First-principles data

## Pr2O2Te (I4/mmm)
HSE06 results
remark: 4f levels left out
computed least direct gap: 2.96 eV
computed band gap with spin-orbit coupling: 2.24 eV
lab value: band gap 2.6 eV (powder, diffuse reflectance)

## Ti5Fe4Tl2 (Cmmm)
r²SCAN results
remark: the magnetic order is undecided
largest atomic moment: 1.90 μB
magnetisation: 0.08 T
size of the spin polarisation at Fermi level: 24 %